When triclinic Mn$_3$Li$_2$O$_7$ (P$\bar{1}$) is calculated with DFT (r2SCAN), the compression modulus is 100 GPa.

When a (10$\bar{1}$) slab of triclinic Tm$_8$Pb$_{15}$GeSb$_8$O$_{48}$ (P1) is calculated with DFT (r2SCAN), the E$_{surf}$ is 0.8 J/m².

We ran r2SCAN+rVV10 on the (0001) surface of Y3Zr2Sb3 (P63/mcm) and found that its work function Φ is 3.1 eV.

When a (101) slab of monoclinic La$_2$C$_2$Se (C2/c) is calculated with DFT (r2SCAN), the E$_{surf}$ is 0.6 J/m².

We ran r2SCAN+rVV10 on triclinic KSbSe$_2$ (P$\bar{1}$) and found that its rigidity modulus is 11 GPa and its Young's modulus is 28 GPa.

When the Cu$_{\mathrm{i}}$ defect in monoclinic Zr$_8$C$_3$N$_2$ (C2/m) is calculated with DFT (r2SCAN), the interstitial copper binding energy is -1.63 eV, the ΔV$_{rel}$(Cu_i) is 13.0 Å³ and the change in total magnetic moment of the cell on adding one Cu atom is 0.00 μB.

When cubic copper diselenide (CuSe$_2$) (Pa$\bar{3}$) is calculated with r2SCAN+rVV10, the cell volume per atom is 19 Å3/atom. Measurements on CuSe2 (Pnnm) find a volume of 19.43 Å³/atom (diffraction).

We ran DFT (r2SCAN) on tetragonal Th$_3$GeO$_8$ (I$\bar{4}$2m) and found that its compression modulus is 171 GPa.

We ran DFT (r2SCAN) on Ca2CdP2 (Cmc21) and found that its magnetization M is 0.0 Bohr magnetons per atom.

When orthorhombic rubidium molybdate (Rb$_2$MoO$_4$) (Pnma) is calculated with r2SCAN+rVV10, the calculated band gap E$_g$ is 5.0 eV.

We ran r2SCAN+rVV10 on rhombohedral TaBSe (R$\bar{3}$m) and found that its theoretical density is 9.95 g cm⁻³, its ΔE vs. competing phases is -34 meV per atom, its E$_{coh}$ is 6.62 eV/atom and its DOS(E$_F$) is 0.16 per eV per atom.

When Pt2Al (Pmma) is calculated with DFT (r2SCAN), the magnetization M is 0.0 Bohr magnetons per atom.

We ran PET-MAD, on structures that it relaxed and DFT didn't on a (11$\bar{2}$0) slab of hexagonal V$_4$Ge$_2$C (P$\bar{6}$2m) (remark: on the VGe side of (11−20), next to V) and found that its dissociative adsorption energy of H$_2$O with fragments on neighboring sites, relaxed and evaluated with a machine-learned potential is -2.62 eV.

When a (001) slab of tetragonal Ti$_5$N$_4$ (I4/m) is calculated with DFT (r2SCAN), the molecular H$_2$ adsorption energy (DFT, r2SCAN) is -0.16 eV.

When trigonal ordered Mg$_{0.5}$Zn$_{0.5}$Te$_{0.5}$S$_{0.5}$ (P3m1) is calculated with hybrid DFT (HSE06), the formation energy is -1.0 eV/atom.

When nickel (Ni) (spin-unpolarized) is calculated with DFT (r2SCAN), the theoretical density is 9.40 g cm⁻³, the E$_{coh}$ is 4.51 eV/atom and the DOS(E$_F$) is 3.419 per eV per atom. Experiment gives Ni (Fm-3m) a cohesive energy of 101 kcal/mol (298 K). Experiment gives Ni (fcc, Fm-3m) a density of 8.85 g/cm³.

We ran DFT-PBEsol on the O$_{\mathrm{i}}$ defect in orthorhombic Ti$_2$HfN$_2$ (Immm) and found that its interstitial oxygen binding energy is 4.36 eV, its ΔV$_{rel}$(O_i) is -1.1 Å³ and its change in total magnetic moment of the cell on adding one O atom is 0.00 μB.

When monoclinic MnLaGe$_2$ (P2$_1$/m) is calculated with DFT (r2SCAN), the maximum local moment m$_{max}$ is 3.49 μB, the μ_0M_s is 0.00 T, the spin polarization ratio at the Fermi energy (absolute value) is 0.00 % and the ferromagnetic stabilization energy relative to the lowest competing magnetic order is -57 meV per magnetic atom.

When I-copper tungsten selenide is calculated with r2SCAN+rVV10, the theoretical density is 6.33 g cm⁻³, the ΔE vs. competing phases is 6 meV per atom and the E$_{coh}$ is 4.29 eV/atom.

We ran derived from r2SCAN, and from the RPA on the lowest face (on RPBE's orbitals, with r2SCAN's relaxation) on hexagonal hafnium diboride and found that its Gb/γ$_s$ with b the interatomic spacing and γ$_s$ from the RPA is 16.4.

When cubic nickel antimony sulfide (NiSbS) (P2$_1$3) is calculated with DFT (r2SCAN), the theoretical density is 6.76 g cm⁻³, the ΔE vs. competing phases is -12 meV per atom, the E$_{coh}$ is 3.73 eV/atom and the DOS(E$_F$) is 0.40 per eV per atom. As measured, it has a density of 6.65 g/cm³ (ullmannite, specific gravity of mineral).

When BaC2O2N2 (R-3c) (gap: HSE06, wavelength: 589, thickness: 500) is calculated with r2SCAN+rVV10 with independent particles and HSE06's gap, the difference in optical absorption threshold between polarizations is 0.00 eV, the linear absorption coefficient at a wavelength of 589 nm is 0.00 per μm, the photovoltaic efficiency limit for an absorber thickness of 500 nm is 0.0 %, the electronic contribution to the relative permittivity at the independent-particle level is 3.21 and the Abbe's number is 37.0.

We ran DFT (r2SCAN) on tetragonal Ga$_4$FeTc$_3$ (P4/mmm) and found that its formation energy is 0.0 eV/atom.

We ran DFT (r2SCAN) on a (110) slab of orthorhombic AlInZnO$_4$ (Cmcm) and found that its E$_{surf}$ is 1.2 J/m².

When tetragonal neodymium chromate(V) (NdCrO$_4$) (I4$_1$/amd) is calculated with hybrid DFT (HSE06) (remark: 4f moments left out), the maximum local moment m$_{max}$ is 0.75 μB, the μ_0M_s is 0.00 T and the ferromagnetic stabilization energy relative to the lowest competing magnetic order is -16 meV per magnetic atom. Experiment gives NdCrO4 (I41/amd) an ordered moment of 0.66 μB (for Cr, 2 K, powder neutron diffraction).

We ran DFT (r2SCAN) on hexagonal Y$_5$Ge$_3$ (P6$_3$/mcm) and found that its theoretical density is 5.46 g cm⁻³, its ΔE vs. competing phases is -41 meV per atom, its E$_{coh}$ is 4.96 eV/atom and its DOS(E$_F$) is 0.49 per eV per atom. Experimentally, it has a density of 5.4 g/cm³ (hexagonal).

When tetragonal ordered Al$_2$Sn$_{0.0625}$Ge$_{0.9375}$S (P$\bar{4}$) is calculated with r2SCANh, the formation energy is -0.5 eV/atom.

We ran the study of a defect in HSE06 (in r2SCAN's lattice) on the Mg$_{\mathrm{Mo}}$ defect in hexagonal MoMgN$_2$ (P6$_3$/mmc) and found that its deepest defect transition level measured from the nearer of the VBM and CBM (HSE06) is 0.20 eV.

When tetragonal davemaoite (calcium metasilicate) is calculated with the study of doping limits (r2SCAN, against HSE06's band edges), the E$_C$ − E$_F$ at the n-type doping limit is 1.85 eV, the p-type pinning energy relative to the VBM is 0.85 eV and the min(n-type doping limit below CBM, p-type doping limit above VBM) is 0.85 eV.

When cubic Ga$_2$Sc$_6$O (Fm$\bar{3}$m) (face: (1 1 1)) is calculated with DFT (r2SCAN), the γ_(111) for the most stable termination is 1.18 J/m² and the electron work function ϕ of the (111) facet in its energetically favoured termination is 3.81 eV.

When C6H8N4 (P21/c) is calculated with DFT (r2SCAN), the cell volume per atom is 10 Å3/atom.

When a (010) slab of orthorhombic calcium iridate (CaIrO$_3$) (Pnma) is calculated with DFT (r2SCAN), the DFT-r2SCAN adsorption energy of atomic hydrogen is -0.85 eV, the CO adsorption energy (r2SCAN) is -2.122 eV and the atomic hydrogen adsorption energy minus CO adsorption energy from the r²SCAN meta-GGA is 1.27 eV.